Simulation summary

With r2SCAN meta-GGA, we obtain for the NbFe3Ni12(101) surface [P4/mmm] an E_surf of 2.7 J m⁻². Calculations on Sc3S4 [Cmmm] with isotropic Eliashberg theory in r2SCAN yield a superconducting critical temperature T_c (isotropic Migdal–Eliashberg, r2SCAN, with any spin–orbit coupling correction) of 0.0 K. With r2SCAN, from the Fermi surface, we obtain for Ni3P [I-4] a mean plasma frequency of 2.61 eV. Calculations on the Zr4AlC3(10-10) surface [P6_3/mmc] with r2SCAN meta-GGA yield an E_surf of 1.9 J m⁻². Calculations on Co4MnS8 [F-43m] with r2SCAN meta-GGA yield a maximum local moment m_max of 3.52 μ_B, a saturation magnetization of 0.16 T, a magnitude of the spin polarisation P at the Fermi energy of 100 % and a lowest energy among non-FM spin configurations, referenced to FM of 47 meV per magnetic atom. With r2SCAN meta-GGA, we obtain for double perovskite Sr2YIrO6 [P2_1/c] a calculated energy gap of 0.0 eV. Calculations on Cd4TeSeS2 [I-42m] with r2SCAN+rVV10 yield a modulus of rigidity of 15 GPa and an elastic modulus of 40 GPa. Calculations on MnFe2Co4Ge [I4/mmm] with r2SCAN meta-GGA yield a mass per unit volume of 8.56 g cm⁻³, an energy relative to competing phases of 6 meV per atom, a cohesive energy per atom of 4.65 eV/atom and a DOS at the Fermi level of 0.20 per eV per atom. Calculations on Nb2MoO8 [P1] with r2SCANh yield a calculated energy gap of 3.2 eV. With r2SCAN+U, we obtain for SrCaMnO4 [I4mm] a maximum local moment m_max of 2.51 μ_B, a saturation magnetization of 0.00 T and a lowest energy among non-FM spin configurations, referenced to FM of -61 meV per magnetic atom. Calculations on Ti3ON [C2/m] with r2SCAN meta-GGA yield a formation enthalpy of -1.9 eV/atom. Calculations on Ti4WC5 [R-3m] with r2SCAN meta-GGA yield a mass per unit volume of 7.11 g cm⁻³, an energy relative to competing phases of 48 meV per atom, a cohesive energy per atom of 7.27 eV/atom and a DOS at the Fermi level of 0.20 per eV per atom. Calculations on Ti2NbGe2 [P4/mbm] with r2SCAN meta-GGA yield a modulus of rigidity of 93 GPa and an elastic modulus of 232 GPa. With r2SCAN meta-GGA, we obtain for La2Y2As3S [Cmmm] a compression modulus of 77 GPa. Calculations on the Sc4ZnAl3(110) surface [Im-3m] with r2SCAN meta-GGA yield an E_surf of 1.4 J m⁻². Calculations on the (310) surface of ZnSc2S4 [Fd-3m] with r2SCAN meta-GGA yield an E_surf of 0.8 J m⁻². With r2SCAN meta-GGA, we obtain for YGaN2 [Pna2_1] a volume per atom of 14 Å³ per atom. With r2SCAN meta-GGA, we obtain for ScFe10Si2 [C2/m] a volume per atom of 12 Å³ per atom. With Meep, on r2SCAN, we obtain for Y4Si3 [I-43d] a wire-grid PER at 248 nm of 27.0 dB and a WGP transmittance at 248 nm of 45 %. With r2SCAN+rVV10, we obtain for Li2TeCl6 [P-31m] an electron effective mass for density of states calculations of 2.41 m₀, a m*_DOS,h of 1.80 m₀, a minimum CB to CB+1 separation ΔE_min around the CBM of 0.00 eV, a minimum directional electron effective mass of 0.60 m₀, a largest principal value of the conduction-band effective mass tensor of 1.09 m₀ and an energy separation between the CBM and the opposite-spin conduction band edge of 0.00 eV. Calculations on Ag2BiCuSe4 [I-4] with r2SCAN meta-GGA yield a redness minus yellowness (a* − b*) of 19.8. With r2SCAN with independent particles and HSE06's gap, at long wavelengths, we obtain for YScO3 [P63cm] (gap: HSE06, wavelength: 589, thickness: 500) an index of refraction n(λ → ∞) at the independent-particle level of 1.92 and a long-wavelength birefringence in the independent-particle approximation of 0.033. With DD-r2SCANH with spin-orbit coupling, we obtain for AgV3O8 [P2_1/m] a calculated energy gap of 2.0 eV. With HSE06 hybrid DFT, we obtain for alpha-BIBO [C2] a calculated energy gap of 5.3 eV. In the lab, BiB3O6 (C2) shows a band gap of 4.55 eV (single crystal). With an optimally tuned hybrid (PBE-based, with a spin-orbit correction), we obtain for CsTaS3 [P63mc] an offset of the lowest direct gap above the band gap, calculated with the optimally tuned hybrid of 0.00 eV. With r2SCAN meta-GGA, we obtain for NaZn2GaTe4 [I-42m] a mass per unit volume of 4.85 g cm⁻³, an energy relative to competing phases of 48 meV per atom and a cohesive energy per atom of 2.59 eV/atom. With Meep, on r2SCAN, we obtain for HgBiAs [Cm] a wire-grid PER at 193 nm of 5.4 dB and a WGP transmittance at 193 nm of 22 %. Calculations on double perovskite Sr2ScNbO6 [P2_1/c] with HSE06 hybrid DFT yield a calculated smallest valence-to-conduction band separation at the same k-point of 4.62 eV. With r2SCAN meta-GGA, we obtain for Zr2GaN [P6_3/mmc] a formation enthalpy of -1.3 eV/atom. With r2SCAN+U, we obtain for Na3CuFe2O6 [C2/m] a volume per atom of 10 Å³ per atom. Calculations on Ca6Zn2In [P-62m] with r2SCAN+rVV10, harmonic yield a lowest Γ-point optical phonon frequency (r2SCAN, negative if imaginary) of 50 1/cm, a r2SCAN frequency of the highest-lying Γ phonon before the LO-TO correction of 219 1/cm, a DFT (r2SCAN) frequency of the lowest-lying period-doubling lattice mode (imaginary taken as negative) of 34 1/cm, a largest imaginary phonon frequency (r2SCAN, given as negative, 0 if none) of 0 1/cm, a r²SCAN maximum phonon frequency ω_max of 220 1/cm and an average phonon frequency (r2SCAN) of 120 1/cm. With r2SCAN+rVV10, we obtain for the Th3Au(010) surface [Cmcm] a work function φ of 3.3 eV.